First-principles data

crystal  space group  system  theory  remark  result  measured
Co1 Ni2 Pt1  P2/m  -  PBEsol  -  energy of formation -0.02 eV per atom  -
Pb2 S1 Se2 Sn2 Te1  P4/mmm  (2,2) superlattice  r²SCAN+rVV10  doubtful: it includes the strain energy of another functional's geometry  energy of formation -0.49 eV per atom  -
In1 S1 Sc1 Te2  -  ultrathin sheet  PBE+D2  doubtful  ionization potential 4.90 eV  -
C3 N3 Nb2 Ta4  P-62m  (1,1) superlattice  PET-OMat-S (machine-learned potential)  -  shear modulus (Hill average) 185.4 GPa; Young's modulus (Hill average) 462.6 GPa; elastic constant C11 547.4 GPa; elastic constant C12 172.3 GPa; elastic constant C13 149.6 GPa; elastic constant C33 721.6 GPa  -
Cs2AgAuO2  Amm2  2 + 2 superlattice  PBE  -  volume 32.2 Å³ per atom  -
Ge1 Pd2 Si1  P2_1/c  (2,2) superlattice  PET-OMat-S (machine-learned potential)  -  shear modulus (Hill average) 45.20 GPa; Young's modulus (Hill average) 121.5 GPa; Poisson's ratio (Hill average) 0.344; longitudinal speed of sound in a polycrystal 4.811 km/s; transverse speed of sound in a polycrystal 2.347 km/s; elastic Debye temperature 312.4 K  -
Al4 Cu1 Nb1 Ru1 Ti1  Pmm2  (1,1) superlattice  revPBE  -  volume 15.5 Å³ per atom  -
lead iodide (PbI2)  -  ultrathin sheet  PBE+D3(BJ)  -  electron affinity 3.75 eV  -
Au1 Pt1  P-6m2  -  LDA  -  volume 15.8 Å³ per atom  -
Hf1 N2 Sc1  P4/mmm  (1,1) superlattice  rev-vdW-DF2  -  elastic Debye temperature 656.9 K  -
Ge1 O4 Pb1 Zn2  P4mm  (1,1) superlattice  rev-vdW-DF2  -  volume 16.1 Å³ per atom  -
SrPbBiTaO6  Cm  1 + 1 superlattice  r2SCAN  -  calculated band gap 2.33 eV  -
Bi2 Ca1  Cmcm  -  r2SCAN  -  density of states within about 0.4 eV of the Fermi level 0.324 states/eV per atom  -
Cd2 Eu1 Sb2  P-3m1  -  LDA  -  calculated band gap 0.00 eV  band gap 0.52 eV (4 K, infrared transmission edge)
Se1 Te1 W1  -  ultrathin sheet, two monolayers in the same orientation, tellurium above selenium  SCAN  doubtful  ionization potential 5.46 eV  -
ZrTaSi2  Pmn21  -  PET-MAD-S 1.6 (machine-learned potential)  -  volume 16.2 Å³ per atom  -
Sc2 Se1 Te2  -  ultrathin sheet  HSE03  -  calculated band gap 1.11 eV  -
Pb1 S1 Se1 Sn1  Pm  (2,2) superlattice  rVV10  -  volume 28.3 Å³ per atom  -
B2TaNbO8  I-4m2  1 + 1 superlattice  PBEsol  -  density 6.631 g/cm³; mean distance to the nearest neighbour 1.565 Å; lattice constant a 6.222 Å; lattice constant c 5.478 Å; mean distance from Ta to its 8 nearest neighbours 2.068 Å; mean distance from Nb to its 8 nearest neighbours 2.069 Å  -
Co1 Fe2 Mn1  P-6m2  -  r2SCAN  -  net moment 2.66 μB per atom  -
Ag1 Au1  P4/mmm  (1,1) superlattice  r²SCAN+rVV10  -  density of states within about 0.4 eV of the Fermi level 0.234 states/eV per atom; Drude plasma energy (mean over directions) 8.692 eV; Drude plasma energy (in the basal plane) 8.821 eV; Drude plasma energy (along c) 8.427 eV; resistivity times mean free path, ρλ (mean over directions) 9.231 10⁻¹⁶ Ω m²; resistivity times mean free path, ρλ (in the basal plane) 8.822 10⁻¹⁶ Ω m²  Au0.5Ag0.5 (alloy, Fm-3m): plasma energy 9.02 eV (film, Drude term of a Drude plus two-critical-point model)
Al1 Ga1 N2  P3m1  (2,2) superlattice  PBE  -  hole mass (harmonic mean over directions) 0.616 m_e  -
HfSe2  -  sheet, two layers, turned 180°, Se over Se  HSE06+D3(BJ)-ATM  -  electron affinity 4.95 eV  -
C2 Cs1 K1 Pt1  P2/c  (2,2) superlattice  PBEsol  -  calculated band gap 1.07 eV  -